Crystal, Symmetry, observed, Method, "Volume in a learned potential, at its own relaxed structure [Å³ per atom]", "Formation energy in a learned potential, at its own relaxed structures [eV per atom]", "Energy above rivals in a learned potential, at its own relaxed structures [meV per atom]"
AgAl, P4/nmm, AgAl (R-3m): volume 17.18 Å³/atom (diffraction), "the learned potential PET-MAD, at its own relaxed structure and not DFT's", 16.58, -0.014, 32
Sc4In4O7, "R-3m, no. 166", -, "the learned potential PET-MAD, at its own relaxed structure and not DFT's", 15.91, -2.627, 164
MgGa2GeN4, "I4/mmm, no. 139", -, "the learned potential PET-MAD, at its own relaxed structure and not DFT's", 9.39, -0.285, 408
Sc2SbTe3, "P4/nmm, no. 129", -, "the learned potential PET-MAD, at its own relaxed structure and not DFT's", 25.91, -1.003, 214
GaSiO2, "Im-3m, no. 229", -, "the learned potential PET-MAD, at its own relaxed structure and not DFT's", 15.47, -1.940, 324
SrMo2O6, "C2/m, no. 12", -, "the learned potential PET-MAD, at its own relaxed structure and not DFT's", 13.95, -2.464, 89
Sc2Se3, "C2/c, no. 15", -, "the learned potential PET-MAD, at its own relaxed structure and not DFT's", 24.15, -1.940, 39
Sr2Pt, "Cmcm, no. 63", -, "the learned potential PET-MAD, at its own relaxed structure and not DFT's", 35.14, -0.609, 111
CaInN, "Cmcm, no. 63", -, "the learned potential PET-MAD, at its own relaxed structure and not DFT's", 17.96, -0.741, -57
Sr3WN4, "P2/c, no. 13", -, "the learned potential PET-MAD, at its own relaxed structure and not DFT's", 17.65, -0.988, 203
LaAl4Si3, "R-3m, no. 166", -, "the learned potential PET-MAD, at its own relaxed structure and not DFT's", 20.39, -0.205, 87
Ca2C3, "C2/m, no. 12", -, "the learned potential PET-MAD, at its own relaxed structure and not DFT's", 14.60, -0.277, -137
SrPtN, "P63/mmc, no. 194", -, "the learned potential PET-MAD, at its own relaxed structure and not DFT's", 23.02, -0.686, 103
AuMo3Te8, "P3m1, no. 156", -, "the learned potential PET-MAD, at its own relaxed structure and not DFT's", 27.46, -0.163, 102
TlZn2Cl5, P1, -, "the learned potential PET-MAD, at its own relaxed structure and not DFT's", 27.14, -1.346, 13
CsMn2SbBr2, "Cmm2, no. 35", -, "the learned potential PET-OMATPES, at its own relaxed structure and not DFT's", 30.51, -1.065, 81
Ba3Hf2O3S4, C2/m, -, "the learned potential PET-MAD, at its own relaxed structure and not DFT's", 21.89, -2.865, 52
Ti3N4, "P4122, no. 91", -, "the learned potential PET-MAD, at its own relaxed structure and not DFT's", 10.68, -1.607, 106
Ba2CuBO5, "P21/m, no. 11", -, "the learned potential PET-MAD, at its own relaxed structure and not DFT's", 15.88, -2.355, 79
TiCo5Bi, "P3, no. 143", -, "the learned potential PET-OMATPES, at its own relaxed structure and not DFT's", 14.28, 0.017, 138
MoAl2, "Pnma, no. 62", -, "the learned potential PET-MAD, at its own relaxed structure and not DFT's", 15.03, -0.237, 115
Al21Si16, "P-3, no. 147", -, "the learned potential PET-MAD, at its own relaxed structure and not DFT's", 17.78, 0.076, 76
Sc2Ni, Pnma, -, "the learned potential PET-OMATPES, at its own relaxed structure and not DFT's", 18.74, -0.325, -5
Zn3MoO6, "P1, no. 1", -, "the learned potential PET-MAD, at its own relaxed structure and not DFT's", 13.16, -1.751, 106
Ni3AlAs2, "P-3m1, no. 164", -, "the learned potential PET-OMATPES, at its own relaxed structure and not DFT's", 13.61, -0.308, 122
MgRu3Sb3, "P63/m, no. 176", -, "the learned potential PET-MAD, at its own relaxed structure and not DFT's", 20.02, -0.046, 225
AlCrSe3, "C2/m, no. 12", -, "the learned potential PET-OMATPES, at its own relaxed structure and not DFT's", 24.64, -0.950, 57
Mn4AlSi3, "Cmcm, no. 63", -, "the learned potential PET-OMATPES, at its own relaxed structure and not DFT's", 12.53, -0.347, 61
Ni6Ge17, "P-1, no. 2", -, "the learned potential PET-OMATPES, at its own relaxed structure and not DFT's", 17.87, -0.022, 111
CaAs2, "P21/m, no. 11", -, "the learned potential PET-MAD, at its own relaxed structure and not DFT's", 23.08, -0.858, 4
Sr2MgSO6, "P1, no. 1", -, "the learned potential PET-MAD, at its own relaxed structure and not DFT's", 15.19, -2.518, 137
YC3N5, "P-1, no. 2", -, "the learned potential PET-MAD, at its own relaxed structure and not DFT's", 10.15, -0.500, 82